Simulation summary

crystal	space group	case	method	result	measured
MgSnSi$_2$O$_6$	-	free-standing 2D crystal	DFT (PBEsol)	calculated largest eigenvalue gap in the neighborhood of the Fermi level 3.912 eV; calculated occupied-unoccupied gap 3.912 eV	-
IrCo$_2$Pt(11$\bar{2}$0) surface	R$\bar{3}$m, rhombohedral	film thickness 4.0 Å	DFT (PBEsol)	surface energy γ 2.73 J/m^2	-
ZnGeO$_3$ ilmenite	-	Co on the Zn site, x_Co = 25%	HSE06 hybrid DFT	unit-cell edge length a 4.961 Å; unit cell dimension c 13.90 Å; average bond length at the dopant site (3 nearest neighbors) 2.018 Å; per-atom volume change ΔV/V$_0$ -0.079 %	-
ilmenite-type ZnSnO3	R-3	Nb substituting for Sn, 1 in 8	r2SCAN meta-GGA	calculated largest eigenvalue gap in the neighborhood of the Fermi level 2.313 eV; calculated occupied-unoccupied gap 0.000 eV	undoped ZnSnO3 (R-3): band gap 3.7 eV (powder, optical absorption)
Cu$_4$As	I4/m, tetragonal	-	N12	K$_0$ 125 GPa	-
Sr$_3$RuO$_5$	Immm, orthorhombic	-	SevenNet-0 (machine-learned potential)	K$_0$ 119 GPa	-
SrAu$_2$Ga$_2$Sn(11$\bar{2}$0) surface	P$\bar{3}$m1, trigonal	film thickness 4.5 Å	r2SCAN meta-GGA	WF 3.94 eV	-
InSnSb(11$\bar{2}$0) surface	P3m1, trigonal	film thickness 8.6 Å	HISS+SOC	calculated E$_g$ 0.00 eV	-
Zn$_2$SiO$_4$-II	-	Au on the Si site, 1 out of 4	HSE06 hybrid DFT	calculated largest eigenvalue gap in the neighborhood of the Fermi level 1.422 eV; calculated occupied-unoccupied gap 1.340 eV; total magnetization of the cell 1 Bohr magnetons; highest spin moment of any atom 0.279 Bohr magnetons	undoped Zn2SiO4 (willemite, R-3): band gap 5.4 eV
Hf$_3$Zr$_3$PdSb$_2$	P31m, trigonal	neutral Hf-on-Zr antisite defect, 27 atoms/cell	r2SCAN+SOC	near-Fermi-level density of states (DOS, window half-width ≈ 0.4 eV) 0.608 states/eV per atom	-
Au$_2$Cu(001) surface	I4/mmm, tetragonal	film thickness 22.9 Å	DFT (PBEsol)	surface energy γ 0.98 J/m^2	-
TiAu$_4$Zn$_3$	P4/mmm, tetragonal	Cd on the Au site, 1 out of 16	DFT (PBEsol)	near-Fermi-level density of states (DOS, window half-width ≈ 0.4 eV) 0.502 states/eV per atom	-
Ag$_2$TcI$_6$	R$\bar{3}$, rhombohedral	free-standing 2D crystal, layer count 2	rVV10	WF 5.60 eV	-
YCu$_4$	I4/mmm, tetragonal	-	r2SCAN meta-GGA	average volume per atom 15.3 Å³/atom	-
BaSrPt(11$\bar{2}$0) surface	P3m1, trigonal	film thickness 6.6 Å	r2SCAN meta-GGA	near-Fermi-level density of states (DOS, window half-width ≈ 0.2 eV) 0.396 states/eV per atom	-
ZrTiWSi$_2$	Cmmm, orthorhombic	-	DFT (PBEsol)	near-Fermi-level density of states (DOS, window half-width ≈ 0.4 eV) 0.427 states/eV per atom; shear modulus (VRH average) 121.6 GPa; Young's modulus E in the Hill approximation 299.6 GPa; ω$_{max}$(Γ) of the simulation cell 508.4 cm⁻¹; formation energy referenced to the P4/mbm phases of Ti$_2$WSi$_2$ and Zr$_2$WSi$_2$ 25.03 meV/atom; ν (Hill average) 0.232	-